DFT results

r2SCAN+rVV10 predicts that Pb₂OF₂ in P4₂/nmc, No. 137 has a heat of formation of -2.1 eV per atom.

r²SCAN gives SnMgAg₂S₄ in P4̄2m, No. 111 a heat of formation of -0.7 eV per atom.

r²SCAN predicts that CaAsP2 in P-1 has a heat of formation of -0.7 eV per atom.

r2SCAN+rVV10 gives Hf₃Rb₂Te₆ in C2/m, No. 12 a heat of formation of -1.1 eV per atom.

r²SCAN gives Ta2V3Ge in P63/mmc a heat of formation of -0.3 eV per atom.

r2SCAN+rVV10 gives AgKCO₃ in Ibca, No. 73 a heat of formation of -1.5 eV per atom.

r2SCAN+rVV10 gives cubic V₃Si a heat of formation of -0.5 eV per atom. Experimentally, it has a formation enthalpy of -185.6 kJ/mol, or -0.4809 eV/atom (powder, calorimetry).

r²SCAN predicts that Ir₂CdO₆ in P3̄1m, No. 162 has a heat of formation of -0.9 eV per atom.